Calculated properties

When PbSe (Fm-3m) is measured, the volume is 28.67 Å³/atom (298 K, diffraction). r2SCAN+rVV10 predicts that rhombohedral PbSe (lead selenide) [R-3c] has a volume of 30 Å³ per atom.
DFT-r2SCAN gives rhombohedral LaMgCu<sub>2</sub> [R-3m] a volume of 21 Å³ per atom.
Measurements on SrNbO3 (Pnma) find a volume of 13.07 Å³/atom (diffraction). DFT-PBE gives SrNbO3 [Pnma] a volume of 13 Å³ per atom.
r2SCAN+U gives rhombohedral KCo<sub>3</sub>TeO<sub>8</sub> [R-3m] (NSP calculation) a volume of 14 Å³ per atom.
DFT-r2SCAN gives cubic NaTl<sub>2</sub>CrF<sub>6</sub> [Fm-3m] a volume of 15 Å³ per atom.
r2SCAN+rVV10 predicts that orthorhombic Li<sub>9</sub>Ni<sub>2</sub>O<sub>4</sub>F<sub>5</sub> [Immm] has a volume of 8 Å³ per atom.
Experimentally, K2PbO3 (P63/mcm) has a volume of 15.87 Å³/atom (diffraction). DFT-r2SCAN predicts that monoclinic K<sub>2</sub>PbO<sub>3</sub> (potassium plumbate) [C2/m] has a volume of 16 Å³ per atom.
DFT-PBE gives rhombohedral YRh<sub>2</sub>Si [R-3m] a volume of 17 Å³ per atom.
DFT-r2SCAN gives Rb4CrTe3 [Cmcm] a volume of 52 Å³ per atom.
DFT-r2SCAN gives rhombohedral Li<sub>4</sub>PbSb<sub>2</sub> [R-3m] a volume of 23 Å³ per atom.
When BaCu2Se2 (Pnma) is measured, the volume is 21.75 Å³/atom (diffraction). r2SCAN+rVV10 predicts that tetragonal BaCu<sub>2</sub>Se<sub>2</sub> [I4/mcm] has a volume of 24 Å³ per atom.
DFT-r2SCAN predicts that tetragonal BaLa<sub>2</sub>Mn<sub>4</sub>Si<sub>4</sub> [I4/mmm] has a volume of 22 Å³ per atom.
r2SCAN+rVV10 predicts that orthorhombic Cs<sub>5</sub>Au<sub>3</sub>O<sub>2</sub> [Pbam] has a volume of 33 Å³ per atom.
DFT-r2SCAN predicts that cubic TmCuAu<sub>6</sub> [Fm-3m] has a volume of 18 Å³ per atom.
r2SCAN+rVV10 gives KVWBr6 [P312] a volume of 31 Å³ per atom.
DFT-PBE gives monoclinic LiCrCl<sub>4</sub> [P2/c] a volume of 22 Å³ per atom.
DFT-r2SCAN predicts that AcNpO4 [P21/c] has a volume of 16 Å³ per atom.
As measured, KHgAs (P63/mmc) has a volume of 29.24 Å³/atom (diffraction). DFT-r2SCAN predicts that KHgAs [P4/nmm] has a volume of 28 Å³ per atom.
r2SCAN+rVV10 predicts that orthorhombic Lu<sub>2</sub>OSe<sub>2</sub> [Pnma] has a volume of 20 Å³ per atom.
DFT-r2SCAN gives tetragonal Cd<sub>3</sub>CrTe<sub>4</sub> [I-42m] a volume of 34 Å³ per atom.
DFT-r2SCAN gives rhombohedral PbMgO<sub>3</sub> [R-3] a volume of 12 Å³ per atom.
DFT-r2SCAN gives tetragonal Y<sub>2</sub>OsTl [P4/mmm] a volume of 24 Å³ per atom.
DFT-PBE predicts that triclinic Ca<sub>2</sub>Hf<sub>5</sub>O<sub>12</sub> [P1] (NSP calculation) has a volume of 13 Å³ per atom.
DFT-r2SCAN predicts that Hf6Nb2Ni2Al9 [P-6m2] has a volume of 17 Å³ per atom.
DFT-r2SCAN predicts that tetragonal Mn<sub>6</sub>PtGe [I422] has a volume of 14 Å³ per atom.
r2SCAN+rVV10 predicts that monoclinic Ti<sub>2</sub>WO<sub>7</sub> [P2<sub>1</sub>/m] has a volume of 12 Å³ per atom.
DFT-r2SCAN gives orthorhombic NbPtGe [Pnma] a volume of 16 Å³ per atom.
r2SCAN+U gives trigonal CsMo<sub>3</sub>O<sub>8</sub> [P-3m1] a volume of 20 Å³ per atom.
r2SCAN+U predicts that tetragonal Sr<sub>2</sub>MnIrO<sub>6</sub> [I4/m] has a volume of 12 Å³ per atom.
DFT-HSE06 gives PbSnF6 [R-3] a volume of 14 Å³ per atom.
r2SCAN+U gives tetragonal ZnCo<sub>3</sub>Fe<sub>8</sub>O<sub>16</sub> [P-4m2] a volume of 11 Å³ per atom.
DFT-HSE06 predicts that Mn2SeS [I-42d] has a volume of 24 Å³ per atom.